We ran PBE+D3(BJ) on GaIn3Se3Te in P3m1 and found that its calculated smallest direct gap is 0.269 eV.
In the lab, unstrained O2Si (C2/c) shows a volume of 17.22 Å³/atom (diffraction). We ran DFT (PBEsol) on O2Si in C2/c ([001] axis strained uniaxially by +1.6%) and found that its average volume per atom is 15.4 Å3/atom.
When Ca3Ge2MnO8 in C2/c is calculated with PBE+U, the max. atomic spin moment m_s is 4.620 μB.
We ran DFT-LDA on a two-dimensional crystal of GeS2Sb2Te2 (+1.6% equibiaxial in-plane strain) (remark: doubtful) and found that its ionization potential (IP) is 6.48 eV.
In the lab, unstrained Cu2CoSnSe4 (I-42m) shows a volume of 22.72 Å³/atom (diffraction). When Cu2CoSnSe4 (copper cobalt tin selenide) in Fmm2 ([001] axis strained uniaxially by +3%) is calculated with DFT (PBEsol), the average volume per atom is 21.9 Å3/atom.
We ran DFT (PBEsol) on GeSi3O8 in Cmmm (+1.6% biaxial strain in the (001) plane) and found that its conduction-band effective mass is 0.41 mₑ.
When unstrained HfN (cubic, Fm-3m) is measured, the shear modulus is 202 GPa. When unstrained HfN (fcc, Fm-3m) is measured, the Young's modulus is 530 GPa. When HfN (hafnium nitride) in Fm-3m (with the lattice vectors of TiN) is calculated with PW91, the DOS near E_F (about ±0.2 eV) is 0.251 states/eV per atom, the Fermi-surface average of v_F is 12.61 10⁵ m/s, the Voigt–Reuss–Hill shear modulus is 253.0 GPa, the polycrystalline Young's modulus (Hill) is 662.5 GPa, the second-order elastic constant C11 is 1312 GPa and the second-order elastic constant C12 is 211.8 GPa.
We ran DFT (PBE) on a two-dimensional crystal of MoSeTe (+2.4% equibiaxial in-plane strain) (remark: doubtful) and found that its electron affinity is 4.52 eV.